DFT results

Compound  Symmetry  System  Theory  Remark  Result  experiment
kesterite Cu2ZnGeS4  I-4  uniaxial [110] strain of -2%  HSE06  -  computed band gap 2.0 eV  unstrained Cu2ZnGeS4 (I-4): band gap = 2.07 eV (300 K, optical transmission)
CoNiCu3Al5  P4mm  -  MACE-MPA-0 (machine-learned potential)  -  single-crystal elastic constant C44 88.64 GPa; Poisson's ratio (Voigt–Reuss–Hill average) 0.336; vL (polycrystal) 6.077 km/s; polycrystalline shear wave velocity 3.024 km/s; θD from elastic constants 435.1 K  -
CsVAs2O7  C2  biaxial ε∥ = +1.5%, (010) plane  r²SCAN  -  atomic volume 19 Å³ per atom  -
NbPd6Cu  Cmmm  ordered variant in Cmmm  HSE06  -  density of states within about 0.4 eV of the Fermi energy 0.523 states/eV per atom  -
TaNb10  C2/m  biaxial ε∥ = +1.5%, (001) plane  PET-OMat-S (machine-learned potential)  -  atomic volume 18 Å³ per atom  -
KGdSeS  P2/m  -  PBEsol  -  enthalpy of formation -1.8 eV per atom  -
Ca2Co2O5  P4/mmm  -  PBEsol+SOC  not the ground state  magnitude of the largest atomic orbital magnetic moment 0.077 μB  -
Ga3B3P2Sb4  Cm  -  PET-OMAD-S (machine-learned potential)  -  lowest ω_opt(Γ) (< 0 if imaginary) 65.50 cm^-1  -
Cs4RbKP2  P-6m2  -  vdW-DF3-opt2  -  computed band gap 0.0 eV  -
Cd6Se5Te  P-3m1  -  r²SCAN  -  crystal density 6.940 g/cm3; ⟨dNN⟩ 2.857 angstrom; unit-cell edge length a 4.062 angstrom; lattice constant c 20.04 angstrom; mean Cd-site bond distance (CN = 6) 2.880 angstrom  -
SiO2  Ama2  -  HSE06+BSE  -  median optical transition energy 11.79 eV  -
Ti2Sn  P63/mmc  -  WC  -  bulk modulus B0 126 GPa  -
Sr3Bi2Se4Te2  R-3m  on the lattice of Sr3Bi2S4Te2  SevenNet-l3i5+D3(BJ) (machine-learned potential)  -  bulk modulus B0 63 GPa  -
Mo2ZnC  R-3m  cell parameters taken from Cr2ZnC  r²SCAN  -  ⟨dNN⟩ 2.160 angstrom; mean Mo-site bond distance (CN = 3) 2.029 angstrom  -
FeIr4In3  P4/mmm  +1.2% biaxial strain in the (001) plane  MACE-MPA-0 (machine-learned potential)  -  E_strained − E_unstrained 0.644 meV/atom; mean biaxial stress (tension positive) 0.462 GPa  -
SnCd3STe3  P3m1  biaxial ε∥ = -1.6%, (11-20) plane  HSE06  -  relative change in the (11-20) interplanar spacing 1.679 %  -